Simulation summary

As measured, unstrained K2AgSb (C2221) has a volume of 33.97 Å³/atom (diffraction). r2SCAN+SOC gives K2AgSb (Cmcm, orthorhombic) (-2.25% uniaxial strain parallel to [100]) a volume of 33.7 Å³ per atom.
SevenNet-l3i5 (machine-learned potential) gives Ru5TiSi4 (P4/mmm, tetragonal) a volume of 13.2 Å³ per atom.
DFT (PBEsol) predicts that Sc2Ta3TiFe6 (I4mm) has a volume of 13.8 Å³ per atom.
r2SCAN meta-GGA predicts that KICl (Cm, monoclinic) has a volume of 41.0 Å³ per atom.
r2SCAN+SOC gives LaAgPt2Tl2 (Cccm, orthorhombic) a volume of 22.1 Å³ per atom.
r2SCAN meta-GGA predicts that BaBiS3 (Imma, orthorhombic) has a volume of 28.2 Å³ per atom.
MS-B86bl predicts that Sc4As3S (Cmmm, orthorhombic) has a volume of 20.2 Å³ per atom.
r2SCAN meta-GGA predicts that W2O3 (R-3c, rhombohedral) has a volume of 10.6 Å³ per atom.
As measured, Co (Fm-3m) has a volume of 11.13 Å³/atom (291 K, diffraction). HSE06 hybrid DFT gives Co (R-3m, rhombohedral) (remark: doubtful: the run may have ended in a false, metastable or unconverged electronic or spin state) a volume of 11.7 Å³ per atom.
PET-OMAD-S (machine-learned potential) gives CsNaMgSe2 (I-4m2, tetragonal) a volume of 29.6 Å³ per atom.
optB88-vdW predicts that LaHI2 (P63/mmc, hexagonal) has a volume of 30.1 Å³ per atom.
rev-vdW-DF2 gives V3S2 (I4/mmm) a volume of 14.7 Å³ per atom.